Calculated properties

mBJ run on Ti5SiN8 [I-4, no. 82] finished: calculated widest band gap in the vicinity of the Fermi level = 1.673 eV, calculated electronic gap between occupied and empty levels = 1.673 eV
PBE run on BNbO4 [I41/amd, no. 141] finished: calculated widest band gap in the vicinity of the Fermi level = 2.905 eV, calculated electronic gap between occupied and empty levels = 2.905 eV
r2SCANh run on AcCl3 [P63/m, no. 176] finished: calculated widest band gap in the vicinity of the Fermi level = 6.375 eV, calculated electronic gap between occupied and empty levels = 6.375 eV
HSE06 run on W2NiLi2O8 [P-1, no. 2] finished: calculated widest band gap in the vicinity of the Fermi level = 3.954 eV, calculated electronic gap between occupied and empty levels = 3.954 eV, maximum local spin moment = 1.744 μ_B; vs observed: ordered moment = 1.8 μB (triclinic, for Ni, 1.5 K, neutron powder diffraction)
HSE06 run on ilmenite NaSbO3, V_Na[0] center, 40 atoms per supercell finished: calculated widest band gap in the vicinity of the Fermi level = 4.051 eV, calculated electronic gap between occupied and empty levels = 0.000 eV, total spin magnetic moment of the cell = 1 μ_B, maximum local spin moment = 0.152 μ_B; vs observed: undoped NaSbO3 (ilmenite, R-3): band gap = 3.6 eV
PBE0 run on ordered Hf0.75Zr0.25O2 [I-42m, no. 121], Hf_Zr[0] center, 48 atoms per supercell finished: calculated widest band gap in the vicinity of the Fermi level = 6.955 eV, calculated electronic gap between occupied and empty levels = 6.955 eV
WC run on GaInO3 II finished: calculated widest band gap in the vicinity of the Fermi level = 1.679 eV, calculated electronic gap between occupied and empty levels = 1.679 eV; vs observed: GaInO3 (β-Ga2O3 type, C2/m): band gap = 3.3 eV (approximate)
HSE06@PBE run on Cd3ZnTe4 [P3m1] finished: calculated widest band gap in the vicinity of the Fermi level = 1.284 eV, calculated electronic gap between occupied and empty levels = 1.284 eV
HSE06 run on MgO [Fm-3m], neutral O interstitial, 54-atom cell finished: calculated widest band gap in the vicinity of the Fermi level = 5.809 eV, calculated electronic gap between occupied and empty levels = 5.809 eV; vs observed: undoped MgO (Fm-3m): band gap = 8.0 eV (probably optical gap)
r²SCAN run on CaC2-II [C2/c, no. 15] finished: calculated widest band gap in the vicinity of the Fermi level = 2.317 eV, calculated electronic gap between occupied and empty levels = 2.317 eV
HSE06@PBE run on Na3K3B2S6 [P-1, no. 2], Sb_S center (site 2 of 3), substituted fraction x = 1/12 (remark: doubtful) finished: calculated widest band gap in the vicinity of the Fermi level = 1.240 eV
r²SCAN run on Cd2HgSTe2 [P3m1] finished: calculated widest band gap in the vicinity of the Fermi level = 0.212 eV, calculated electronic gap between occupied and empty levels = 0.212 eV